Simulation summary

When the (001) surface of AgCuAu2Sn2 (space group Immm) (13.5 Å film) is calculated with r²SCAN, the surface energy per unit area is 0.72 J/m².
When the (101) surface of Tl2SeI4 (space group I4/mmm) (11.7 Å film) is calculated with LDA, the ionization energy is 5.43 eV.
In experiments on Lu2Ge2O7 (P41212), the volume is 12.43 Å³/atom (diffraction). When Lu₂Ge₂O₇ (space group C2/m) is calculated with MACE-MPA-0 (machine-learned potential), the volume per atom is 13.7 Å^3/atom.
When a (112̄0) slab of RuNi₂Cu (space group R3m) (3.8 Å film) is calculated with BLYP (remark: doubtful: it includes the strain energy of another functional's geometry), the surface energy per unit area is 1.79 J/m².
We ran r2SCAN+D3(BJ) on Br_Te in 1T-HfTe₂ (1 in 18) and found that its a is 3.960 Å, its lattice parameter c is 6.772 Å, its average distance from the impurity site to the 3 nearest atoms is 2.842 Å and its change in average atomic volume is -0.546 %.
We ran GGA-PBEsol on BaCuSi (space group P213) (remark: without LO-TO splitting) and found that its highest optical phonon frequency at Γ is 313 cm^-1.
When a neutral Sn vacancy in U2Ir2Sn (space group P4/mbm) (30-atom cell) is calculated with GGA-PBEsol, the average outward displacement of the defect's nearest neighbors is -0.040 Å and the largest displacement of a host atom is 0.068 Å.
We ran evGW@r2SCAN on V_Se⁰ (site 3 of 3) in Cd₃ZnSSe₃ (space group Pm) (32-atom cell) and found that its calculated widest band gap in the vicinity of the Fermi level is 2.619 eV and its calculated E_LUMO − E_HOMO is 2.619 eV.
We ran PET-OMAD-S (machine-learned potential) on the (10-10) surface of CaZnSn (space group P63mc) (16.0 Å film) and found that its surface energy per unit area is 1.21 J/m².
We ran PET-OMat-S (machine-learned potential) on a (100) slab of LaAuN (space group P4/nmm) (5.5 Å film) and found that its surface energy per unit area is 1.21 J/m².
When Ru4Cu3O12 (space group Im-3) is calculated with HISS, the electronic DOS in a window of about ±0.4 eV centered on the Fermi energy is 0.111 states/eV per atom.
When Bi_Se in TlAuSe (space group C2/m) (1 in 12) is calculated with optPBE-vdW, the electronic DOS in a window of about ±0.4 eV centered on the Fermi energy is 0.130 states/eV per atom.
We ran MS-PBEl on cubic Laves phase Mg₂Th and found that its electronic DOS in a window of about ±0.4 eV centered on the Fermi energy is 0.998 states/eV per atom.
When Sc₂Fe₄SiGeC₂ (space group Amm2) is calculated with r²SCAN, the B_0 is 194 GPa.
When V substituting for W in Ba2WO5 (space group Pnma) (1 in 4) is calculated with r²SCAN, the a is 7.433 Å, the lattice parameter b is 5.755 Å, the lattice parameter c is 11.43 Å, the average distance from the impurity site to the 6 nearest atoms is 1.951 Å and the change in average atomic volume is -0.408 %.
We ran r²SCAN on the (100) surface of Cu7GaSi2 (space group I4/mmm) (4.0 Å film) and found that its electronic DOS in a window of about ±0.2 eV centered on the Fermi energy is 0.299 states/eV per atom.
We ran r²SCAN on Nb_W in Co₂WSi₃ (space group P4̄m2) (1 in 4) and found that its calculated widest band gap in the vicinity of the Fermi level is 0.307 eV and its calculated E_LUMO − E_HOMO is 0.000 eV.
We ran MS-PBEl on a (010) slab of CdZnSSe (space group Pm) (18.1 Å film) and found that its electron affinity (EA) is 3.91 eV.
We ran GGA-PBEsol on Ti3TaCoAl5 (space group P4mm) and found that its c33 is 204.9 GPa, its c44 is 123.1 GPa, its Voigt-Reuss-Hill Poisson ratio ν_VRH is 0.247, its polycrystalline longitudinal sound velocity is 6.622 km s⁻¹, its transverse sound velocity v_t of the polycrystalline aggregate is 3.838 km s⁻¹ and its elastic Debye temperature θ_D is 514.5 K.
We ran LDA on a (100) slab of AgCd₂AlSe₄ (space group I4̄2m) (15.0 Å film) and found that its electron affinity (EA) is 5.29 eV.
We ran HSEsol on the (001) surface of CsZnBr3 (space group C2/m) (11.6 Å film) and found that its calculated direct band gap is 5.178 eV.
We ran r²SCAN on a (001) slab of NbPt₈ (space group I4/mmm) (3.9 Å film) and found that its mean NN distance is 2.632 Å, its extent of the slab's atomic coordinates along the surface normal is 2.316 Å and its minimum nearest-neighbour distance is 2.630 Å.
We ran GGA-PBEsol on a (110) slab of Au₄Ag₄Sn (space group I4/mmm) (18.9 Å film) (remark: doubtful) and found that its electronic DOS in a window of about ±0.2 eV centered on the Fermi energy is 0.295 states/eV per atom.
We ran GGA-PBEsol on La_Mg⁰ in MgLa₇ (space group Fm3̄m) (32-atom cell) and found that its electronic DOS in a window of about ±0.4 eV centered on the Fermi energy is 1.361 states/eV per atom.